{"formula": "YTlSSe", "sg": "P-6m2", "case": "-3.6% uniaxial strain along [0001]", "xc": "DFT (PBEsol)", "strain energy per atom [meV per atom]": 7.252, "uniaxial stress (tension positive) [GPa]": -2.389}
{"formula": "RuGa2", "sg": "Fddd", "case": "at 3 GPa", "xc": "hybrid DFT (HSE06)", "average volume per atom [Å³ per atom]": 14}
{"formula": "CoNi3Cu2 intermetallic", "sg": "P3m1", "xc": "DFT (PBEsol)", "B0 [GPa]": 211}
{"formula": "ordered SnSe0.5S0.5", "sg": "Pmc2_1", "xc": "rVV10", "maximum phonon frequency at Γ (simulation cell) [cm^-1]": 246.9}
{"formula": "ordered Zn0.5Cd0.5SnPAs", "sg": "C2", "case": "+2% uniaxial strain along [001]", "xc": "r2SCAN0", "computed energy band gap [eV]": 1.6}
{"formula": "HfZrMoCo intermetallic", "sg": "P4mm", "xc": "MACE-MPA-0 (machine-learned potential)", "average volume per atom [Å³ per atom]": 17}
{"formula": "SrCu2SiS4", "sg": "I-42m", "xc": "optB88-vdW", "computed minimum direct band gap [eV]": 1.530, "expt.": "SrCu2SiS4 (P31): smallest direct gap 3.4 eV (powder, diffuse reflectance)"}
{"formula": "Sr4GeSeI2", "sg": "P2/m", "xc": "optB88-vdW", "lowest zone-center optical phonon frequency (negative if imaginary) [cm^-1]": 47.45}
{"formula": "TiIrZnAl intermetallic", "sg": "F-43m", "xc": "hybrid DFT (HSE06)", "computed minimum direct band gap [eV]": 1.423}
{"formula": "CsVOBr3Cl", "sg": "P1", "xc": "DFT (r2SCAN)", "average volume per atom [Å³ per atom]": 31}
{"formula": "Sb4Se3", "sg": "R-3m", "case": "-2% uniaxial strain along [1-100]", "xc": "optPBE-vdW", "average volume per atom [Å³ per atom]": 30}
{"formula": "barium bismuth niobium oxide (Ba2BiNbO6)", "sg": "R-3", "case": "-2% biaxial strain in the (0001) plane", "xc": "DFT (r2SCAN)", "strain perpendicular to the (0001) plane [%]": 2.274}